DFT results

Compound; Symmetry; Functional; Result; measured
Sn6SiO8; P63mc, no. 186; r2SCAN; "electron density-of-states effective mass 1.00 m_0; hole density-of-states effective mass 11.63 m_0; smallest vertical gap to the next band up among states near the conduction band edge 0.55 eV; electron effective mass in the lightest direction 0.46 m_0; m*_e along the heaviest axis 0.55 m_0; absolute CBM offset between spin channels 0.00 eV"; -
rutile germanium oxide; -; r2SCAN+rVV10; bulk modulus 259 GPa; bulk modulus 247 GPa (powder, diamond-anvil X-ray diffraction)
Sn2Ge2ClF7; C2, no. 5; r2SCAN+rVV10; V/N 17.7 A^3/atom; -
PtNa4OS2; Pbam, no. 55; HSE06; computed minimum direct energy gap 2.69 eV; -
GaZrSc2; Cmcm, no. 63; r2SCAN; formation energy from the elements -0.34 eV per atom; -
K3Sc3Po2Se4; C2/m; r2SCAN; formation energy from the elements -1.64 eV per atom; -
Zr3Tl2B4; P-6m2; r2SCAN; V/N 14.9 A^3/atom; -
spinel Sc2CdSe4; -; r2SCAN; "D_calc 4.80 g/cm³; E_hull (compound itself excluded from the hull) -4 meV per atom; cohesive energy 4.38 eV per atom"; -
TiGaTeSe2Cl; P-3m1, no. 164; r2SCAN+D4; V/N 26.0 A^3/atom; -
Al3ScC3; Pnma, no. 62; r2SCAN+rVV10; bulk modulus 178 GPa; -
Hf4ScN5; I4/m, no. 87; r2SCAN; bulk modulus 270 GPa; -
(0001)-oriented Sr3TlNaO4 surface; R-3m, no. 166; r2SCAN+rVV10; surface energy γ 0.20 J/m^2; -
TiGaTe2; P63/mmc, no. 194; r2SCAN; "D_calc 5.95 g/cm³; E_hull (compound itself excluded from the hull) 186 meV per atom; cohesive energy 3.50 eV per atom; total DOS at the Fermi energy 0.29 per eV per atom"; -
GaInCuO4; P21/m, no. 11; r2SCAN; formation energy from the elements -1.60 eV per atom; -
AuMnB; Cmcm, no. 63; r2SCAN; computed bandgap energy 0.00 eV; -
TiFeCo2; P4/mmm; r2SCAN; "maximum on-site magnetic moment 3.13 μ_B; J_s 1.31 T; Fermi-level spin polarization magnitude 32 %; min(E_non-FM) − E_FM 121 meV per magnetic atom"; -
ReN2H; P3m1, no. 156; r2SCAN+rVV10; V/N 8.8 A^3/atom; -
Sn2TiO4; P42/mbc, no. 135; PBEsol; formation energy from the elements -2.09 eV per atom; -
V4SrNa2O12; P4/nbm, no. 125; r2SCAN; "D_calc 3.17 g/cm³; E_hull (compound itself excluded from the hull) -9 meV per atom; cohesive energy 5.65 eV per atom"; -
ScBiO4; P2/c, no. 13; r2SCAN+rVV10; "D_calc 7.04 g/cm³; E_hull (compound itself excluded from the hull) 18 meV per atom; cohesive energy 5.23 eV per atom"; -
Zn3In2GaAs3Te3; Pmm2; r2SCAN+rVV10; "D_calc 5.63 g/cm³; E_hull (compound itself excluded from the hull) 18 meV per atom; cohesive energy 2.95 eV per atom"; -
4H-SnS2; P63mc; r2SCAN+rVV10; net magnetization 0.00 μ_B/atom; -
CoCrO4 (cobalt(II) chromate); R-3, no. 148; r2SCAN+U+rVV10; "shear modulus G 6 GPa; elastic modulus (E) 16 GPa"; -
Ag10Te; Cmcm, no. 63; r2SCAN+rVV10; V/N 18.2 A^3/atom; -
(010)-oriented AlZrHfSc surface; Pmmm, no. 47; r2SCAN; surface energy γ 1.67 J/m^2; -
Ag7Te4; P4332, no. 212; HSE06; computed bandgap energy 0.00 eV; -
lanthanum zirconium oxide pyrochlore; -; BEEF-vdW; computed bandgap energy 4.05 eV; -
Mg2V4B9; Cmcm; r2SCAN; V/N 8.8 A^3/atom; -
TcHg6Ag16NaSi8O32; C2, no. 5; HSE06; computed bandgap energy 1.51 eV; -
rock-salt gadolinium mononitride; -; r2SCAN; elastic modulus (E) 276 GPa; -
beta-gallium monosulfide; P63/mmc, no. 194; the study of doping limits (r2SCAN+rVV10, against HSE06's band edges); "p-type dopability limit above the valence band edge -0.50 eV; E_CBM − E_pin for n-type doping -0.17 eV; higher of the two doping limits, each measured into the gap from its band edge -0.17 eV"; -
Pt8PSe7; R3m, no. 160; r2SCAN; net magnetization 0.00 μ_B/atom; -